Simulation summary

r²SCAN run on Mg3Sb2 (Pn-3m) finished: mean atomic volume = 29.0 Å^3/atom; vs lab value: Mg3Sb2 (P-3m1): volume = 26.18 Å³/atom (diffraction)
PET-OMat-S (machine-learned potential) run on Ba2FeNbO6 (P4/mmm), +3.6% uniaxial strain along [001] (remark: not the ground state) finished: mean atomic volume = 14.3 Å^3/atom
GGA-PBE run on NiAs-type CrSe (remark: not the ground state) finished: mean atomic volume = 18.9 Å^3/atom; vs lab value: volume = 17.97 Å³/atom (diffraction)
MACE-MPA-0 (machine-learned potential) run on alpha-Ti, -0.5% biaxial strain in the (0001) plane finished: mean atomic volume = 17.2 Å^3/atom; vs lab value: unstrained Ti (P63/mmc): volume = 17.66 Å³/atom (diffraction)
GGA-PBEsol run on wolframite InTaO4 (P2/c) finished: mean atomic volume = 12.1 Å^3/atom; vs lab value: volume = 11.98 Å³/atom (diffraction)
GGA-PBEsol run on Al4AsSb3 (I-42m), +1.2% biaxial strain in the (001) plane finished: mean atomic volume = 27.9 Å^3/atom
PET-OMAD-S (machine-learned potential) run on AlGa3N4 (P3m1), -2.25% uniaxial strain along [11-20] finished: mean atomic volume = 11.0 Å^3/atom
GGA-PBEsol run on cubic perovskite CaSnO3 (Pm-3m) finished: mean atomic volume = 13.5 Å^3/atom; vs lab value: volume = 12.28 Å³/atom (diffraction)
GGA-PBE run on Ge2ZrNbO6 (P4/mmm) finished: mean atomic volume = 13.5 Å^3/atom
GGA-PBEsol run on BaPb3 (R-3m), -0.75% biaxial strain in the (0001) plane finished: mean atomic volume = 32.3 Å^3/atom
MACE-MPA-0 (machine-learned potential) run on L12 AuPd3 finished: mean atomic volume = 16.1 Å^3/atom
GGA-PBEsol run on CsCl-type LiPd (Pm-3m) finished: mean atomic volume = 12.7 Å^3/atom; vs lab value: volume = 13.31 Å³/atom (diffraction)
GFN1-xTB (tight binding) run on GaAlPAs (R3m) finished: mean atomic volume = 22.2 Å^3/atom
GGA-PBE run on TaWMoP3 (Cm), -2% biaxial strain in the (100) plane finished: mean atomic volume = 14.6 Å^3/atom
GFN1-xTB (tight binding) run on Ga2AlP3 (P3m1), +2% uniaxial strain along [0001] finished: mean atomic volume = 22.4 Å^3/atom
MACE-MPA-0 (machine-learned potential) run on Sc3AlO6 (Cm) finished: mean atomic volume = 11.5 Å^3/atom